* ThGeSe (space group I4/mmm, no. 139): r2SCAN N(E) within ~0.4 eV of E$_{F}$ 0.194 states/eV per atom, frequency of the highest optical mode at Γ in the computed cell 192.5 cm-1
* Ir3RhCu (space group Cm): LDA N(E) within ~0.4 eV of E$_{F}$ 0.946 states/eV per atom
* WC-type ZrS: HSE06 N(E) within ~0.4 eV of E$_{F}$ 0.079 states/eV per atom
* Cr$_{3}$ReFe$_{2}$Al$_{2}$ (space group Fmmm, no. 69): optB88-vdW N(E) within ~0.4 eV of E$_{F}$ 0.960 states/eV per atom
* ScTi2Co3 (space group P4/mmm): LDA N(E) within ~0.4 eV of E$_{F}$ 0.971 states/eV per atom
* LaYRu$_{2}$Ge$_{2}$Si$_{4}$ (space group Amm2, no. 38): HSE06 N(E) within ~0.4 eV of E$_{F}$ 0.296 states/eV per atom, Hill shear modulus 59.20 GPa, Hill Young's modulus E$_{H}$ 153.3 GPa, frequency of the highest optical mode at Γ in the computed cell 444.5 cm-1, energy relative to the composition-weighted average of LaRuGeSi$_{2}$ and YRuGeSi$_{2}$ in their I4mm forms 3.447 meV per atom, polycrystalline Poisson's ratio ν (Hill average) 0.295
* Ga$_{4}$Al$_{2}$N$_{4}$SbP (space group Cm, no. 8), -1.5% isotropic strain within the (100) plane: LDA N(E) within ~0.4 eV of E$_{F}$ 0.093 states/eV per atom
* LuCoC (space group P4$_{2}$/mmc, no. 131): BEEF-vdW N(E) within ~0.4 eV of E$_{F}$ 0.638 states/eV per atom, spin polarisation near the Fermi level -27.15 %, largest on-site spin moment 0.499 Bohr magnetons
* Zr$_{4}$FeCo (space group I422, no. 97): HSE06 N(E) within ~0.4 eV of E$_{F}$ 0.635 states/eV per atom
* Ti3RuZnCd (space group I4/mmm): r2SCAN N(E) within ~0.4 eV of E$_{F}$ 0.717 states/eV per atom, Hill shear modulus 58.99 GPa, Hill Young's modulus E$_{H}$ 155.0 GPa, frequency of the highest optical mode at Γ in the computed cell 298.0 cm-1, energy relative to the composition-weighted average of Ti$_{3}$RuZn$_{2}$ and Ti$_{3}$RuCd$_{2}$ in their P4/mmm forms 44.51 meV per atom, polycrystalline Poisson's ratio ν (Hill average) 0.314
* Zr5VC6 (space group P-3m1), on the lattice of Ta5VC6: HSEsol N(E) within ~0.4 eV of E$_{F}$ 0.185 states/eV per atom
* Pd6Au2CdAg3 (space group I4mm): r2SCAN+rVV10 N(E) within ~0.4 eV of E$_{F}$ 0.490 states/eV per atom
* MnPt (space group Pmma, no. 51): AM05 N(E) within ~0.4 eV of E$_{F}$ 0.563 states/eV per atom, largest on-site spin moment 3.707 Bohr magnetons; vs experiment: MnPt (P4/mmm): ordered moment 4.3 μB (powder, for Mn, 295 K, neutron diffraction)
* VPtSi (space group Pnma, no. 62): LDA (remark: not the ground state) N(E) within ~0.4 eV of E$_{F}$ 0.876 states/eV per atom, spin polarisation near the Fermi level 9.61 %, largest on-site spin moment 0.280 Bohr magnetons
* AlAu (space group P-6m2), 1 + 1 superlattice: r2SCAN N(E) within ~0.4 eV of E$_{F}$ 0.302 states/eV per atom, unscreened plasma energy averaged over polarisation directions 8.068 eV, ω$_{p}$ (basal plane) 7.895 eV, c-axis Drude plasma frequency 8.403 eV, bulk resistivity × MFP, directional mean 9.612 10⁻¹⁶ Ω m², bulk resistivity × MFP, basal plane 10.14 10⁻¹⁶ Ω m²
* ReMo₂S₅Te (space group Cm): LAK N(E) within ~0.4 eV of E$_{F}$ 0.301 states/eV per atom